DFT results

ZnBeTe₂ [I4̄2d], start: r²SCAN by GW (G0W0 from r2SCAN) => calculated band gap 3.2 eV
yttrium aluminum monoclinic [P2₁/c] by hybrid DFT (HSE06) => calculated band gap 6.0 eV
Li2Be4CN2 [P-3m1] by HSE06+D3 => calculated band gap 2.5 eV
zirconium tungstate [C2/c] by hybrid DFT (HSE06) => calculated band gap 4.6 eV [lab value: ZrW2O8 (P213): band gap 4.0 eV (powder)]
Cu₇Zn₂Al [Amm2] by DFT (r2SCAN) => calculated band gap 0.0 eV
GaAl₃O₆ [R3] by hybrid DFT (HSE06) => calculated band gap 6.8 eV [lab value: GaAl3O6 (alloy, R-3c): band gap 7.88 eV (film, XPS energy-loss onset)]
TlYS₂ [R3̄m] by r2SCAN+rVV10 => calculated band gap 1.7 eV
PbSi2O6 [P-31m] by DD-r2SCANH with spin-orbit coupling => calculated band gap 3.5 eV
TaReTe [F4̄3m] by hybrid DFT (HSE06) => calculated band gap 0.0 eV
ZnGaAsS [R3m] by DD-RSH-CAM with spin-orbit coupling => calculated band gap 1.8 eV
GeBr2 [Cmcm] by r2SCAN+rVV10 => calculated band gap 1.3 eV
tristrontium magnesium disilicate [C2/c] by hybrid DFT (HSE06) => calculated band gap 6.6 eV [lab value: Sr3MgSi2O8 (monoclinic P21/a, P21/c): band gap 5.96 eV (powder, diffuse reflectance spectroscopy)]
Tl2LuSc5Te10 [C2/m] by hybrid DFT (HSE06) => calculated band gap 1.2 eV
wurtzite gallium(III) phosphide by hybrid DFT (HSE06) => calculated band gap 2.1 eV [lab value: GaP (P63mc): band gap 2.19 eV (nanostructure, film, 10 K, photoluminescence excitation)]
YCuTe2 [P3m1] by hybrid DFT (HSE06) => calculated band gap 1.3 eV [lab value: YCuTe2 (low-temperature trigonal, P-3m1): band gap 0.6 eV (ceramic)]
TlAlTe₂ [I4̄2d] by HSE06+D3 => calculated band gap 2.1 eV
TlLaS₂ [R3̄m] by hybrid DFT (HSE06) => calculated band gap 2.6 eV
Si3As11 [Pm] by hybrid DFT (HSE06) => calculated band gap 0.9 eV
YWN3 [C2/c] by hybrid DFT (HSE06) => calculated band gap 3.4 eV
BiC2H2TeCl [P3] by rev-vdW-DF2 (remark: without spin-orbit coupling) => calculated band gap 0.0 eV
GaAlN₂ [I4̄2d] by hybrid DFT (HSE06) => calculated band gap 4.2 eV
HfSnO3 [R-3c], no spin by hybrid DFT (HSE06) => calculated band gap 2.9 eV
Ta₂W₃Si₁₀ [I4/mmm] by DFT (r2SCAN) => calculated band gap 0.0 eV
Cu6AgAu6 [I4/mmm] by DFT (r2SCAN) => calculated band gap 0.0 eV